Simulation summary

r2SCAN+D3(BJ) run on InS (indium(II) sulfide) (P6₃/mmc, No. 194), at a pressure of 2 GPa finished: atomic volume = 25 Å³/atom [measured: InS (Pnnm) at ambient pressure: volume 23.29 Å³/atom (diffraction)]
SevenNet-l3i5 (machine-learned potential) run on TiNi₅ (Cmmm, No. 65), +1.5% equibiaxial strain in (001) finished: atomic volume = 12 Å³/atom
TM run on BeAs₂ (C2/c, No. 15), at a pressure of 4 GPa finished: atomic volume = 18 Å³/atom
PBEsol run on Pb₃Mg₂Se₅ (R3̄m, No. 166), +1% equibiaxial strain in (112̄0) finished: atomic volume = 25 Å³/atom